Calculations on GaSiO₃ in P1 with HSE06 yield a calculated smallest direct gap of 4.49 eV.
Calculations on KYP2O7 in Cmcm with HSE06 yield a calculated smallest direct gap of 7.11 eV and a calculated band-gap energy (incl. SOC) of 7.11 eV.
Experimentally, TiS2 (hexagonal, P-3m1) has a density of 3.22 g/cm³. With HSE06+D3, we obtain for TiS₂ in R3̄m a calculated smallest direct gap of 1.07 eV, a volumetric mass density of 3.14 g/cm^3 and an energy relative to competing phases of 45 meV atom⁻¹.
In the lab, TbTaO4 (C2/c) shows a band gap of 4.0 eV (optical transmittance). Calculations on TbTaO4 in P2/c with HSE06 (remark: 4f levels left out) yield a calculated smallest direct gap of 6.13 eV.
With HSE06, we obtain for Bi3AsS6 in P21/m a calculated smallest direct gap of 1.21 eV and a calculated band-gap energy (incl. SOC) of 0.96 eV.
In experiments on ZnAs (Pbca), the band gap is 0.9 eV (diffuse reflectance). Calculations on ZnAs in Pbca with HSE06 yield a calculated smallest direct gap of 1.38 eV and a calculated band-gap energy (incl. SOC) of 0.91 eV.
With HSE06, we obtain for CuAlP₂S₆ in R3 a calculated smallest direct gap of 3.34 eV.
Calculations on Al2GeS in I-42d with HSE06+D3 yield a calculated smallest direct gap of 2.10 eV, a calculated band-gap energy (incl. SOC) of 1.68 eV, a volumetric mass density of 3.11 g/cm^3 and an energy relative to competing phases of 81 meV atom⁻¹.
Calculations on Al2WO6 in P-31m with HSE06 yield a calculated smallest direct gap of 4.27 eV.
With HSE06, we obtain for HgC₄N₂H₁₄Cl₄ in P2₁/c a calculated smallest direct gap of 3.48 eV and a calculated band-gap energy (incl. SOC) of 3.37 eV.
Calculations on BiMg₂O₂(AsO₄) in Cmcm with HSE06 yield a calculated smallest direct gap of 4.85 eV.
Calculations on Ga7Ta8TcF48 in P1 with HSE06 yield a calculated smallest direct gap of 1.81 eV.
Calculations on Ga₂SnO₄ in Ama2 with HSE06 yield a calculated smallest direct gap of 4.22 eV.
Calculations on In₂O(PO₄) in P1̄ with HSEsol yield a calculated smallest direct gap of 3.73 eV, a volumetric mass density of 5.78 g/cm^3 and an energy relative to competing phases of -11 meV atom⁻¹.
With HSE06, we obtain for PbTeSe3 in Pnma a calculated smallest direct gap of 0.58 eV.
Calculations on Cu₂HgGeTeS₃ in Cm with HSE06 yield a calculated smallest direct gap of 0.88 eV and a calculated band-gap energy (incl. SOC) of 0.83 eV.
Calculations on HgSn(BO3)2 in R-3 with HSE06 yield a calculated smallest direct gap of 3.86 eV.
Measurements on CdZnSe2 (alloy, F-43m) find a band gap of 2.1 eV (experimental value quoted from Adachi's 2009 compilation). Calculations on CdZnSe2 in P-4m2 with HSE06 yield a calculated smallest direct gap of 1.84 eV.
Calculations on CdZn₂S₃ in Cc with HSE06 yield a calculated smallest direct gap of 2.83 eV.
With HSE06, we obtain for Sr2CuO2Cl in R-3m a calculated smallest direct gap of 4.28 eV and a calculated band-gap energy (incl. SOC) of 4.14 eV.
Calculations on Sr14Sn3As12 in R3 with HSE06 yield a calculated smallest direct gap of 1.51 eV and a calculated band-gap energy (incl. SOC) of 1.46 eV.
Calculations on CuAu₂AsO₄ in P1 with HSE06 yield a calculated smallest direct gap of 1.51 eV and a calculated band-gap energy (incl. SOC) of 1.06 eV.
With HSE06, we obtain for AgScSe₂ in P3̄m1 a calculated smallest direct gap of 2.13 eV.
Calculations on TlSeS2 in P1 with HSE06 yield a calculated smallest direct gap of 1.82 eV and a calculated band-gap energy (incl. SOC) of 1.26 eV.
With HSE06, we obtain for ZnTiTa₂O₈ in P2 a calculated smallest direct gap of 4.55 eV and a calculated band-gap energy (incl. SOC) of 4.46 eV.
As measured, CuGaO2 (Pna21) has a band gap of 1.47 eV (powder, diffuse reflectance absorption edge). With HSE06, we obtain for 3R-CuGaO₂ a calculated smallest direct gap of 3.88 eV.
Calculations on Ba₂ZnTeO₆ in Fm3̄m with r²SCAN yield a calculated smallest direct gap of 1.56 eV.
With HSE06, we obtain for PrMnO4 in P21/c (remark: 4f levels left out) a calculated smallest direct gap of 2.97 eV.
Calculations on Ge₂As₂Se₅ in P3̄m1 with HSE06 yield a calculated smallest direct gap of 0.74 eV and a calculated band-gap energy (incl. SOC) of 0.69 eV.
Calculations on chalcopyrite BeSiAs₂ in I4̄2d with HSE06 yield a calculated smallest direct gap of 1.65 eV, a volumetric mass density of 4.12 g/cm^3 and an energy relative to competing phases of -111 meV atom⁻¹.
With HSE06, we obtain for GaAl₂P₃ in Cc a calculated smallest direct gap of 2.61 eV and a calculated band-gap energy (incl. SOC) of 2.24 eV.
Calculations on RbGaO2 in Pbca with HSE06 yield a calculated smallest direct gap of 4.86 eV, a volumetric mass density of 4.75 g/cm^3 and an energy relative to competing phases of -94 meV atom⁻¹.